Calculated properties

PET-OMAD-S (machine-learned potential) gives Zr3Si3N8 (P-6) a bulk modulus of 116 GPa. PET-OMat-S (machine-learned potential) gives Al3P2As (P3m1, #156) a bulk modulus of 77 GPa. r2SCAN gives AgBiO2 (R-3m, #166) a bulk modulus of 99 GPa. PBE gives magnesium tin nitride (MgSnN2) (R3m, #160) a bulk modulus of 114 GPa. PET-OMat-S (machine-learned potential) gives L12 PdPt3 a bulk modulus of 225 GPa. PET-MAD-S 1.6 (machine-learned potential) gives Ta6CN5 (P2/m, #10) a bulk modulus of 260 GPa. PET-OMAD-S (machine-learned potential) predicts that Y3Sc2GaN6 (P3m1) has a bulk modulus of 180 GPa. PET-OMat-S (machine-learned potential) predicts that MnFePt2 (Pmmm) has a bulk modulus of 266 GPa. LDA predicts that Ga3PAs2 (Imm2, #44) has a bulk modulus of 79 GPa. PW91 predicts that ordered AlP0.25As0.75 (Cm, #8) has a bulk modulus of 72 GPa. PET-OMat-S (machine-learned potential) gives SrGaNO2 (P4/mmm) a bulk modulus of 117 GPa. When Mg3Bi2 (trigonal CaAl2Si2-type, P-3m1) is measured, the bulk modulus is 37 GPa (300 K, equation of state fit to powder XRD). SevenNet-0 (machine-learned potential) predicts that trimagnesium dibismuthide (Mg3Bi2) (Pn-3m, #224) has a bulk modulus of 24 GPa. optB88-vdW predicts that ScYAlN3 (P3m1, #156) has a bulk modulus of 191 GPa. PBE gives ordered Al0.5Ga0.5P (P-4m2, #115) a bulk modulus of 80 GPa. MACE-MPA-0 (machine-learned potential) predicts that TaMoN2 (Imm2, #44) has a bulk modulus of 394 GPa. MACE-MPA-0 (machine-learned potential) gives Pb2HfTaO6 (P4/mmm) a bulk modulus of 168 GPa. MACE-MPA-0 (machine-learned potential) predicts that TiMo2N3 (P-6m2, #187) has a bulk modulus of 364 GPa. As measured, ZrSiSe (P4/nmm) has a bulk modulus of 80 GPa (tetragonal P4/nmm, 298 K, Birch-Murnaghan fit, B0' = 16, high-pressure synchrotron XRD). MACE-MPA-0+D3(BJ) (machine-learned potential) predicts that zirconium silicon selenide (ZrSiSe) (P4/nmm, #129) has a bulk modulus of 130 GPa. MACE-MPA-0 (machine-learned potential) predicts that Fe3Pt2Ni7 (Pmmm, #47) has a bulk modulus of 215 GPa. PET-OMAD-S (machine-learned potential) predicts that Nb3VC2N2 (R3m) has a bulk modulus of 288 GPa. SevenNet-l3i5 (machine-learned potential) predicts that ScGa2AlO6 (R3, #146) has a bulk modulus of 191 GPa. PET-MAD-S 1.6+D3(BJ) (machine-learned potential) predicts that ordered KCaCl2.5Br0.5 (Cmmm, #65) has a bulk modulus of 25 GPa. PET-OMAD-S (machine-learned potential) predicts that YAgSn (P-62m, #189) has a bulk modulus of 76 GPa. PBE gives ordered Al0.5Ga0.5Bi (P4/mmm, #123) a bulk modulus of 43 GPa.